Simulation summary

V3S4 (space group P63/m) / PBEsol / V/N 15.8 Å^3/atom; vs experiment: volume = 16.89 Å³/atom (100 K, diffraction)
Sn (space group Imma), (100) surface plane, 5.8 Å thick / PBEsol (remark: doubtful: it includes the strain energy of another functional's geometry) / surface energy σ 0.47 J m-2; vs experiment: Sn (I41/amd): mean surface energy = 0.685 J/m² (at the melting point)
Ga2TeSe (space group P63mc), neutral Cu at an interstitial site, 72-atom supercell / r²SCAN+D3(BJ) / greatest distance moved by any host atom 0.128 Å
Ru3RhAl4 (space group Im-3m) / r2SCAN / V/N 13.2 Å^3/atom